{"compound": "cobalt nickel silicide (Co₃NiSi₈)", "space_group": "Cmmm", "method": "PBEsol", "volume per atom [Å3/atom]": 13}
{"compound": "BaCaTiZrO6", "space_group": "F-43m", "method": "PBE", "calculated smallest direct gap [eV]": 2.384}
{"compound": "B₂NP", "space_group": "P-6m2", "system": "at 2 GPa", "method": "LDA", "volume per atom [Å3/atom]": 12}
{"compound": "PtBi", "space_group": "P63/mmc", "system": "on the lattice of MnBi", "method": "PBEsol", "density of states within about 0.2 eV of the Fermi energy [states/eV per atom]": 0.444, "mean carrier speed at the Fermi energy [10⁵ m/s]": 8.934}
{"compound": "ordered Si₀.₅Sn₀.₅", "space_group": "Cm", "method": "PBEsol", "volume per atom [Å3/atom]": 27}
{"compound": "manganese disulfide (MnS₂)", "space_group": "Pnnm", "method": "AM05", "remark": "doubtful", "density of states within about 0.2 eV of the Fermi energy [states/eV per atom]": 0.283}
{"compound": "ordered Sn₀.₂₅Si₁.₂₅Ge₀.₅C", "space_group": "P3m1", "method": "PET-MAD-S 1.6 (machine-learned potential)", "volume per atom [Å3/atom]": 14}
{"compound": "BrCs₂I₅Pb", "space_group": "I4mm", "method": "PET-OMAD-S (machine-learned potential)", "C11 [GPa]": 13.75, "C12 [GPa]": 14.41, "C13 [GPa]": 8.24, "C33 [GPa]": 13.80, "C44 [GPa]": 5.42}
{"compound": "cubic lanthanum aluminate", "space_group": "Pm-3m", "method": "PW91", "volume per atom [Å3/atom]": 11, "measured": "volume = 11.11 Å³/atom (diffraction)"}
{"compound": "potassium silver bromide (KAgBr₂)", "space_group": "P-3m1", "system": "+0.75% biaxial strain in the (0001) plane", "method": "PBEsol", "out-of-plane strain normal to (0001) [%]": -0.624}
{"compound": "S₃TaTeW", "space_group": "P3m1", "method": "r2SCAN+D3(BJ)-ATM", "density of states within about 0.2 eV of the Fermi energy [states/eV per atom]": 0.408}
{"compound": "InGa3P4", "space_group": "R3m", "system": "+2.4% biaxial strain in the (11-20) plane, other dimensions held", "method": "PBE", "harmonic mean of the directional hole effective masses [m_0]": 0.193}
{"compound": "B4Ge", "space_group": "R-3m", "method": "PET-OMat-S (machine-learned potential)", "formation energy [eV/atom]": 0.3}
{"compound": "SnGeSe4", "space_group": "I-4", "system": "+1.5% biaxial strain in the (001) plane", "method": "WC", "remark": "doubtful: it relaxed to a cell whose proportions differ from the given one's by over 8%", "harmonic mean of the directional hole effective masses [m_0]": 0.346, "energy relative to the unstrained structure [meV per atom]": 0.229, "⟨σ∥⟩ (tension positive) [GPa]": 0.091}
{"compound": "CoPdF4", "space_group": "Cmmm", "method": "PBE", "remark": "doubtful", "density of states within about 0.2 eV of the Fermi energy [states/eV per atom]": 1.167, "spin polarisation near the Fermi level [%]": -55.46}
{"compound": "Cr-Co-Pd compound Cr₂CoPd", "space_group": "P4/mmm", "method": "PBE", "remark": "doubtful", "mass density [g/cm³]": 9.187, "average nearest-neighbor distance [angstrom]": 2.508, "a-axis lattice constant [angstrom]": 2.554, "lattice parameter c [angstrom]": 7.467, "⟨d⟩ from the Cr site to its 13 NNs [angstrom]": 2.650}
{"compound": "vanadium(II) fluoride (VF₂)", "space_group": "P4₂/mnm", "system": "+1% biaxial strain in the (001) plane", "method": "MACE-MPA-0 (machine-learned potential)", "volume per atom [Å3/atom]": 13, "measured": "unstrained VF2 (P42/mnm): volume = 12.44 Å³/atom (diffraction)"}
{"compound": "BiScSe₂Te", "space_group": "R3m", "method": "PBE", "electron effective mass m* [m_0]": 1.07}
{"compound": "NbMoS3Se", "space_group": "P3m1", "method": "r²SCAN", "remark": "doubtful: it includes the strain energy of another functional's geometry", "formation energy [eV/atom]": -1.0}
{"compound": "C₂NbSi", "space_group": "P3m1", "system": "+2.4% biaxial strain in the (11-20) plane", "method": "LDA", "density of states within about 0.2 eV of the Fermi energy [states/eV per atom]": 0.284}
{"compound": "B1 cesium fluoride", "system": "at 1 GPa", "method": "PBEsol", "volume per atom [Å3/atom]": 26, "measured": "CsF (Fm-3m) at ambient pressure: volume = 27.11 Å³/atom (diffraction)"}
{"compound": "lithium gallium germanide (LiGaGe)", "space_group": "P6₃mc", "method": "PBEsol", "volume per atom [Å3/atom]": 17, "measured": "volume = 17.07 Å³/atom (diffraction)"}
{"compound": "ordered KTa₀.₅Nb₀.₅O₃", "space_group": "Fm-3m", "system": "-2.4% biaxial strain in the (001) plane", "method": "PBE", "volume per atom [Å3/atom]": 13}
{"compound": "lithium cobalt gallium oxide (LiCo₂GaO₄)", "space_group": "C2/m", "system": "at 16 GPa", "method": "PET-OMAD-S (machine-learned potential)", "volume per atom [Å3/atom]": 8}